DFT results

Formula	Symmetry	System	Functional	Remark	Result	measured
Co2 Ge1 O4	I-42d	-	hybrid DFT (HSE06)	-	calculated band gap 3.12 eV	Co2 Ge1 O4 (Fd-3m): optical gap = 3.16 eV (at an unstated temperature, by diffuse reflectance spectroscopy)
DyAl2PBr6	P2/c	-	r2SCAN+rVV10	4f moments left out	net magnetization 0.00 μB per atom	-
B3 Ti7	Pmn21	-	DFT (r2SCAN)	-	cell volume per atom 13.3 A^3/atom	-
Ga2 Ir2 Mn7 Os1	I-4m2	-	r2SCAN with spin-orbit coupling in second variation	-	r2SCAN orbital moment on the atom with the largest magnetic moment 0.025 μB	-
Si46 Y9	P321	without spin polarization	DFT (r2SCAN)	-	ΔH_f -0.29 eV atom⁻¹	-
Cu2 Eu3 Se4	C2/m	-	DFT (r2SCAN)	-	cell volume per atom 24.7 A^3/atom	-
Au1 P2	C2/c	-	r2SCAN+rVV10	-	calculated band gap 0.00 eV	-
Al4 Ti1 V1	P4/nmm	-	DFT (r2SCAN)	-	ΔH_f -0.34 eV atom⁻¹	-
FeCr3TiTe6	R3	-	DFT (r2SCAN)	-	self-consistent anisotropy field B_a at the r2SCAN level 3.2 T; hardness parameter κ from self-consistent r2SCAN calculations 2.14; self-consistent r2SCAN energy-product limit 25 kJ/m³; magnetisation μ_0M computed with the r²SCAN functional 0.35 T	-
Al1 Mg1 N4 Nb1 W1	P3m1	-	DFT (r2SCAN)	-	shear modulus of elasticity 182 GPa; elastic modulus 449 GPa	-
CoRu4Rh3	P-6m2	-	DFT (r2SCAN)	-	calculated density 12.03 g/cm³; energy above the convex hull of competing phases 89 meV/atom; E_coh per atom 5.70 eV atom⁻¹; electronic DOS g(E_F) 1.00 per eV per atom	-
O5 Pd2 Si1 Zn1	P4/nmm	-	DFT (r2SCAN)	-	cell volume per atom 11.3 A^3/atom	-
B1 Fe4 Sm1	P6/mmm	-	DFT (r2SCAN)	4f moments left out	net magnetization 1.41 μB per atom	-
BaNi2HfO6	Pmm2	-	r2SCAN+U	-	largest atomic magnetic moment 1.67 μB; magnetisation μ_0M 0.00 T; E(lowest non-FM order) − E(FM) -66 meV per magnetic atom	-
Ag5 O4 P1	P31m	-	r2SCAN+rVV10	-	cell volume per atom 14.2 A^3/atom	-
LaBN2	P-1	-	r2SCAN+rVV10	-	cell volume per atom 12.6 A^3/atom	volume = 12.64 Å³/atom (diffraction)
Ge1 N2 S1 Si1	P21/c	-	r2SCAN+rVV10	-	cell volume per atom 14.4 A^3/atom	-
Mo13 Ti3	Amm2	-	DFT (r2SCAN)	-	cell volume per atom 15.6 A^3/atom	-
Zn3Mo2N4	P-3m1	-	DFT (r2SCAN)	-	net magnetization 0.00 μB per atom	-
MgTe2I6	Fddd	-	hybrid DFT (HSE06)	-	calculated direct gap E_g^dir 1.15 eV; calculated band gap with SOC 1.06 eV	-
Mg	Fm-3m	without spin polarization	DFT (r2SCAN)	-	cell volume per atom 22.7 A^3/atom	Mg (P63/mmc): volume = 23.24 Å³/atom (diffraction)
O5 V2	C2/c	-	hybrid DFT (HSE06)	-	calculated band gap 2.98 eV	O5 V2 (orthorhombic layered (Pmmn)): optical gap = 2.38 eV (optical reflectance)
Ti3Cu3Sb4	P4/mmm	-	r2SCAN+rVV10	-	cell volume per atom 18.4 A^3/atom	-
Hf3P2S3	C2/m	-	r2SCAN+rVV10	the magnetic order is undecided	net magnetization 0.09 μB per atom	-
Co8 Hf2 In3 Ti3(221) slab	Pm-3m	-	DFT (r2SCAN)	-	surface formation energy 2.32 J m-2	-
S5 Sc2	P-1	-	r2SCAN+rVV10	-	calculated density 2.59 g/cm³; energy above the convex hull of competing phases 173 meV/atom; E_coh per atom 4.81 eV atom⁻¹	-
Al1 In1 O5 Sr2	P21/c	-	DFT (r2SCAN)	-	ΔH_f -2.82 eV atom⁻¹	-
S5 Y3	P63/mmc	-	r2SCAN+rVV10	the magnetic order is undecided	net magnetization 0.10 μB per atom	-
Ba2 Mg1 Se4(111) slab	C222	-	r2SCAN+rVV10	-	surface formation energy 0.37 J m-2	-
Cr2 Ni1 O6 Zr1	P21/c	-	r2SCAN+U	-	calculated density 5.80 g/cm³	-
Al1 Ni1 S4 Sc1	Pnma	-	r2SCAN+rVV10	-	calculated density 3.22 g/cm³; energy above the convex hull of competing phases 17 meV/atom; E_coh per atom 4.97 eV atom⁻¹	-
Sc2O3	P42/nmc	-	the learned potential PET-MAD, at its own relaxed structure and not DFT's	-	equilibrium volume predicted by a machine-learned interatomic potential 12.36 A^3/atom; E_f (MLIP energies, MLIP-relaxed geometries) -3.699 eV atom⁻¹; formation energy with respect to competing phases, with relaxations and energies from the same ML interatomic potential 178 meV/atom	Sc2O3 (C-type (bcc), Ia-3): formation enthalpy = -1909 kJ/mol (298.15 K); Sc2O3 (Ia-3): volume = 11.89 Å³/atom (296 K, diffraction)